Computed values

When Pb (Fm-3m) is measured, the volume is 30.33 Å³/atom (diffraction). At the DFT (PBEsol) level, body-centered cubic elemental lead shows a cell volume per atom of 29.7 Å3/atom. At the DFT (PBE) level, lithium scandium tetrafluoride [R3̄m] shows a cell volume per atom of 11.5 Å3/atom. According to DFT (PBEsol), ScGe₂NbO₈ [I4̄] has a cell volume per atom of 10.0 Å3/atom. According to DFT (PBEsol), SnGe₃Si₂N₈ [Pm] (-1.6% [010] uniaxial strain) has a cell volume per atom of 12.2 Å3/atom. Experiment gives CdF2 (Fm-3m) a volume of 13.03 Å³/atom (diffraction). According to PET-MAD-S 1.6 (machine-learned potential), cubic cadmium difluoride has a cell volume per atom of 13.0 Å3/atom. According to MACE-MPA-0 (machine-learned potential), W₃Si [P4₂/nbc] has a cell volume per atom of 14.9 Å3/atom. As measured, unstrained Fe2MnSi (Fm-3m) has a volume of 10.92 Å³/atom (diffraction). According to DFT (PBEsol), Fe₂MnSi [Fm3̄m] (-1% [111] uniaxial strain) has a cell volume per atom of 10.5 Å3/atom. At the PET-MAD-S 1.6 (machine-learned potential) level, Ta2N2PCl [Pc] (+2% biaxial strain in the (010) plane) shows a cell volume per atom of 14.6 Å3/atom.